| crystal | symmetry | system | experiment | functional | remark | result |
|---|---|---|---|---|---|---|
| Mn4N | Pm-3m | +1.2% biaxial strain in the (111) plane | - | DFT-PBE | doubtful: it includes the strain energy of another functional's geometry | E(ε) − E(0) -7.575 meV per atom |
| ordered Hf0.5Zr0.5Se2 | - | two-dimensional crystal | - | DFT (LDA) | without LO-TO splitting | maximum zone-center phonon frequency (no LO-TO splitting) 248 1/cm |
| Ga2B2N3As | Pmm2 | pressurized to 4 GPa | - | rev-vdW-DF2 | - | length of lattice vector a 3.068 Å; b 6.184 Å; c lattice constant 5.383 Å; mass per unit volume 4.521 g/cm3; average nearest-neighbor distance ⟨d_NN⟩ 1.710 Å; minimum first-shell distance around N 1.477 Å |
| Co2PdFe | P4/mmm | - | - | DFT-PBEsol | - | volume 12 Å³ per atom |
| Sn2Mg2As3 | R3m | - | - | RPBE | - | D(E) averaged from about 0.2 eV below to about 0.2 eV above E_F 0.308 states/eV per atom |
| Al8Cu4Y | I4/mmm | - | - | rSCAN | doubtful: it includes the strain energy of another functional's geometry | heat of formation -0.3 eV/atom |
| hexagonal diamond Si | - | (0001)-plane biaxial strain: +1.5% | unstrained Si (Fd-3m): volume 20.02 Å³/atom (298 K, diffraction) | optB86b-vdW | - | volume 21 Å³ per atom |
| Na2SiO3 | Cmc21 | (010)-plane biaxial strain: +2% | - | r²SCAN+D4 | - | electron effective mass 0.47 m0 |
| Pb3Sn2Ge5 | I-4m2 | - | - | DFT-PBEsol | - | heat of formation 0.2 eV/atom |
| La2MgGeO6 | P4/mmm | - | - | MACE-MPA-0 (machine-learned potential) | - | incompressibility 167 GPa |
| NbSe2 | - | two-dimensional crystal, uniaxial strain of +1% parallel to the shortest primitive vector | - | PET-OMAD-S (machine-learned potential) | - | E(ε) − E(0) 0.613 meV per atom; 2D uniaxial stress σ (positive in tension) 0.563 N/m |
| wurtzite CdTe | - | - | CdTe (F-43m): longitudinal speed of sound 3.08 km/s; CdTe (sphalerite, F-43m): Debye temperature 163 K (0 K); CdTe (zincblende, F-43m): Poisson's ratio 0.41, transverse speed of sound 1.7 km/s (300 K) | DFT-PBEsol | - | stiffness matrix element C33 71.15 GPa; stiffness matrix element C44 11.83 GPa; Poisson's ratio ν_H in the Hill approximation 0.351; v_L (polycrystal) 3.216 km/s; S-wave velocity of the polycrystalline material 1.540 km/s; θ_D from the mean sound velocity 158.8 K |
| B2 AuZn | Pm-3m | - | - | DFT-r2SCAN | - | D(E) averaged from about 0.2 eV below to about 0.2 eV above E_F 0.233 states/eV per atom; average Fermi velocity 15.21 10⁵ m/s |
| ordered Sn0.5Si0.5HfO4 | Cmm2 | - | - | DFT-PBE | - | directional harmonic mean hole mass ⟨1/m_h*⟩⁻¹ 2.044 m0 |
| Ag6HgCl8 | Fm-3m | - | - | revTPSS | doubtful: it includes the strain energy of another functional's geometry | heat of formation -0.4 eV/atom |
| Ta2Y2SrO9 | I4/mmm | pressurized to 4 GPa | - | DFT-r2SCAN | - | volume 13 Å³ per atom |
| CdPbSTe | Pmmn | - | - | PET-OMAD-S (machine-learned potential) | - | volume 26 Å³ per atom |
| MoHfN2 | P-6m2 | pressurized to 5 GPa | - | DFT-r2SCAN | - | D(E) averaged from about 0.2 eV below to about 0.2 eV above E_F 0.246 states/eV per atom; average Fermi velocity 2.333 10⁵ m/s |
| 4H-SiC | - | (10-10)-plane biaxial strain: -1% | unstrained SiC (R3m): volume 10.33 Å³/atom (diffraction) | GFN1-xTB (tight binding) | - | volume 11 Å³ per atom |
| Mo2ReS6 | P3m1 | at 2 GPa | - | r²SCAN+rVV10 | - | D(E) averaged from about 0.2 eV below to about 0.2 eV above E_F 0.275 states/eV per atom; spin polarization around the Fermi energy 56.61 % |
| InAuTe2 | R-3m | - | - | SevenNet-l3i5 (machine-learned potential) | without LO-TO splitting | maximum zone-center phonon frequency (no LO-TO splitting) 100 1/cm |
| RbO3Cl | R3m | - | volume 17.51 Å³/atom (diffraction) | PET-OMat-S (machine-learned potential) | - | volume 20 Å³ per atom |
| ordered Mg0.25Cd0.375Hg0.375Se | P222 | - | - | HSE06@PBE | - | computed bandgap 1.2 eV |
| SnPb2S2Se | Imm2 | - | - | PET-MAD-S 1.6 (machine-learned potential) | - | volume 27 Å³ per atom |
| CuPt5Mn6 | Pmmm | - | - | PET-OMat-S (machine-learned potential) | - | incompressibility 137 GPa |
| GaLuSrO4 | I4mm | - | - | HSE06@PBE | - | computed smallest direct gap 5.357 eV |
| Cu3Se2 | P-421m | (001)-plane biaxial strain: +2% | unstrained Cu3Se2 (P-421m): volume 17.54 Å³/atom (diffraction) | DFT-PBE | - | volume 18 Å³ per atom |
| orthorhombic Ca2Ge | - | (001)-plane biaxial strain: -1.5% | - | DFT-r2SCAN | - | E(ε) − E(0) 3.096 meV per atom; mean in-plane stress σ_∥ (positive = tensile) -1.110 GPa |
| Ga6V2Tm3 | Pmmn | - | - | DFT-PBE | - | volume 19 Å³ per atom |
| ordered Cd0.25Mg0.75O | Cm | - | - | DFT-PBE | - | volume 13 Å³ per atom |
| ReB2-type RuB2 | - | - | - | DFT-PBE | doubtful: it includes the strain energy of another functional's geometry | heat of formation -0.3 eV/atom |
| Nb4W3Mo | Pm | - | - | DFT-PBE | - | D(E) averaged from about 0.2 eV below to about 0.2 eV above E_F 0.651 states/eV per atom |